First-principles data

With HSE06, we obtain for K2(ClF4)(HF2) (P-1) a high-frequency relative permittivity of 1.89, a frequency of the lowest-lying optic mode at the zone centre of 47 cm-1 and a max. Gamma-point phonon frequency (incl. LO/TO splitting) of 1559 cm-1. With r2SCAN+rVV10, we obtain for K2CoIO6 (I4/mmm) an atomic volume of 12.1 Å3/atom. With r2SCAN+rVV10, we obtain for Ti2CF2 (R-3m) an atomic volume of 11.2 Å3/atom. With HSE06, we obtain for hexagonal InGaO3 (P63/mmc) a theoretical Eg of 3.34 eV. Measurements on InGaO3 (β-Ga2O3 type, C2/m) find a band gap of 3.3 eV (approximate). With r2SCAN, we obtain for RbZnAlP₂ (Pnma, #62) a density of 3.66 g cm⁻³, a ΔE vs. competing phases of 72 meV atom⁻¹ and an E_coh per atom of 3.09 eV per atom. Calculations on 1:2 ordered perovskite barium magnesium tantalum oxide with r2SCAN+rVV10 yield an atomic volume of 13.6 Å3/atom. In experiments on Ba3MgTa2O9 (P-3m1), the volume is 13.65 Å³/atom (diffraction). With r2SCAN, we obtain for CsGaO₂ (Cmmm, #65) a high-frequency relative permittivity of 2.83, a frequency of the lowest-lying optic mode at the zone centre of -64 cm-1 and a max. Gamma-point phonon frequency (incl. LO/TO splitting) of 872 cm-1. With PBEsol, we obtain for HfFeSi (Pnma, #62) a ΔEf of -0.83 eV per atom. With r2SCAN+rVV10, at 0 K, by one route, we obtain for Ag₂GaS₂Cl (Cmc2₁, #36) a spontaneous polarization Ps of 49.2 μC cm⁻². Calculations on Hg₂CdBr₆ (C222, #21) with rev-vdW-DF2 yield a ΔEf of -0.53 eV per atom. With r2SCAN+rVV10, we obtain for Na₃AuSe₂ (R3̄c, #167) (remark: without LO-TO splitting) a highest-frequency Γ mode without LO–TO splitting of 249 cm-1. With r2SCAN+rVV10, we obtain for NaTlBi₂ (P4/mmm, #123) a ΔEf of -0.18 eV per atom. With r2SCAN, we obtain for SrBr₂O₄ (Fddd, #70) (remark: without LO-TO splitting) a highest-frequency Γ mode without LO–TO splitting of 716 cm-1. Calculations on KAuS (Cmcm) with HSE06 yield an atomic volume of 29.1 Å3/atom. As measured, it has a volume of 26.89 Å³/atom (diffraction). Calculations on rutile TiO2 (P42/mnm) with vdW-DF3-opt2 yield an atomic volume of 10.4 Å3/atom. When it is measured, the volume is 10.40 Å³/atom (diffraction). Calculations on DyTaOs₂ (Fm3̄m, #225) with PBEsol yield a PBEsol (∂P/∂T)_V at 300 K of 4.32 MPa/K and an abs(mean αL) (PBEsol, 300 K) of 6.4 ppm/°C. Calculations on Ti₃Se₄S₂ (P3̄m1, #164) with PBEsol with the coupling to phonons yield an electronic heat capacity coefficient γel of 8.78 mJ/(mol K²). With r2SCAN, we obtain for Li₈AlN (P3m1, #156) a density of 0.86 g cm⁻³, a ΔE vs. competing phases of 13 meV atom⁻¹, an E_coh per atom of 2.41 eV per atom and a D(EF) of 0.38 per eV per atom. With r2SCAN, we obtain for RbSrPt₂As₂ (P3̄m1, #164) a ΔEf of -0.82 eV per atom. Calculations on SrCa₂Rh (Pnma, #62) with r2SCAN yield an atomic volume of 31.6 Å3/atom. Calculations on behierite (tantalum orthoborate) with HSE06 yield a total (electronic + ionic) dielectric constant of 13.5. Calculations on Nb₄CoGe (P4/mcc, #124) with r2SCAN yield a density of 8.53 g cm⁻³, a ΔE vs. competing phases of 34 meV atom⁻¹, an E_coh per atom of 5.99 eV per atom and a D(EF) of 0.81 per eV per atom. With r2SCAN, we obtain for NaCu₂SbS₄ (I4̄2m, #121) a magnetic moment of 0.00 Bohr magnetons per atom. With r2SCAN, we obtain for Ca₂NI (P6₃/mmc, #194) a ΔEf of -1.38 eV per atom.